DFT results

Task: estimate the PBE0@PBE result for GeHfN₈Si₂Sn₂ [Pm].
Answer: computed band gap 3.39 eV

As measured, MoSSe (P3m1) has an optical gap of 1.68 eV (film, 1 layer, photoluminescence).
Task: estimate the HSEsol result for a 2D form of bulk Janus 3R-MoSSe (1 ML).
Answer: computed band gap 2.17 eV

Task: estimate the LDA (VWN) result for the (110) CsCl-type GaIr surface (film thickness 8.7 Å).
Answer: computed band gap 0.00 eV

Task: estimate the r²SCAN0 result for ordered Ga₀.₅Al₀.₅Bi [P4̄m2] (remark: doubtful: the k-mesh, or the interpolation on it, may be too coarse).
Answer: computed band gap 0.53 eV